Calculated properties

## ZnMoTeO6 (P2_12_12)
r²SCAN+rVV10 results
remark: without LO-TO splitting
ω_max(Γ): 975 cm^-1

## YCrTeO6 (P-31c)
r²SCAN+U results
remark: without LO-TO splitting
ω_max(Γ): 743 cm^-1

## Cs2MnP2Se6 (P21/c)
r²SCAN+rVV10 results
remark: without LO-TO splitting
ω_max(Γ): 479 cm^-1
measured: highest zone-centre phonon 481 cm⁻¹ (powder, far-infrared absorption in a CsI pellet)

## pyrite-type magnesium ditelluride (Pa-3)
r²SCAN+rVV10 results
remark: without LO-TO splitting
ω_max(Γ): 223 cm^-1

## Cs3Lu2Cl9 (R-3c)
r²SCAN+rVV10 results
remark: without LO-TO splitting
ω_max(Γ): 297 cm^-1

## potassium sodium hexafluorosilicate (KNaSiF6) (Pnma)
r2SCAN meta-GGA results
remark: has imaginary modes; without LO-TO splitting
ω_max(Γ): 820 cm^-1

## zeta-Fe2N-type ditungsten carbide
r2SCAN meta-GGA results
remark: without LO-TO splitting
ω_max(Γ): 734 cm^-1

## ammonium aluminium borohydride (NH4Al(BH4)4) (Fddd)
r²SCAN+rVV10 results
remark: without LO-TO splitting
ω_max(Γ): 3324 cm^-1

## HfZrTiPd4As4 (Pm)
r2SCAN meta-GGA results
remark: without LO-TO splitting
ω_max(Γ): 282 cm^-1

## Mn2GaAl (Pmmm)
r2SCAN meta-GGA results
remark: without LO-TO splitting
ω_max(Γ): 306 cm^-1

## Ba2CoO4 (P2_1/c)
r²SCAN+U results
remark: without LO-TO splitting
ω_max(Γ): 713 cm^-1

## Ba2V3O8(OH) (P2_1/m)
r²SCAN+U results
remark: without LO-TO splitting
ω_max(Γ): 3301 cm^-1

## Zn5Te4Se (P3m1)
r²SCAN+rVV10 results
remark: without LO-TO splitting
ω_max(Γ): 231 cm^-1

## laurionite-type lead hydroxyiodide
r2SCAN meta-GGA results
remark: without LO-TO splitting
ω_max(Γ): 3722 cm^-1

## Sc4N2Se3 (C2/m)
r2SCAN meta-GGA results
remark: without LO-TO splitting
ω_max(Γ): 719 cm^-1

## Ca3AgO4 (Pm-3m)
r2SCAN meta-GGA results
remark: has imaginary modes; without LO-TO splitting
ω_max(Γ): 390 cm^-1